Calculated properties

compound, symmetry, system, theory, mean atomic volume [Å3/atom], experiment
Ca₃AlO, "Pm3̄m, No. 221", -, PBEsol, 21.9, -
InYAuAg, "F4̄3m, No. 216", -, PET-OMAD-S (machine-learned potential), 20.3, -
Ti₂CuAl₉, "P3̄m1, No. 164", -, PBEsol, 15.3, -
ZrSnTe₄, "P2/m, No. 10", -, rVV10, 33.1, -
Y₃SbBi₂, "P3̄m1, No. 164", -, MACE-MPA-0 (machine-learned potential), 31.3, -
Mo2RuNi, Pmm2, -, r2SCAN, 13.8, -
LaCuSb₂, "P4/nmm, No. 129", -, HSE06, 24.9, -
SrMgSi, P42/mmc, -, PET-OMat-S (machine-learned potential), 30.0, -
ordered Hf₀.₂₅Zr₀.₇₅Se₁.₅Te₀.₅, "P3m1, No. 156", (0001) plane strained biaxially by +0.75%, HSE06+D3(BJ), 25.1, -
Au2Pb2BiSb, P-4m2, -, AM05, 27.2, -
tetragonal BaWO₄, -, I41/a symmetry prior to optimization, PBEsol, 16.4, -
AgAlSe2, P-4m2, -1.5% biaxial strain in the (001) plane, r²SCAN+SOC, 24.2, unstrained AgAlSe2 (I-42d): volume 23.83 Å³/atom (diffraction)